{"compound": "HoPt₃", "space_group": "#221", "method": "revPBE+D3", "a [Å]": 4.039, "measured": "a = 4.064 Å (diffraction)"}
{"compound": "uraninite (UO₂)", "method": "optB86b-vdW", "a [Å]": 5.394, "measured": "a = 5.47 Å (cubic)"}